{"formula": "beta-SrAl2O4", "sg": "P6322, No. 182", "lab value": "SrAl2O4 (P21): volume 13.71 Å³/atom (diffraction)", "xc": "MACE-MPA-0 (machine-learned potential)", "volume [Å³ per atom]": 15}
{"formula": "LuInOSe2", "sg": "P4/nmm", "case": "on the lattice of LaInOSe2", "xc": "PBEsol+U", "computed band gap E_g [eV]": 0.6}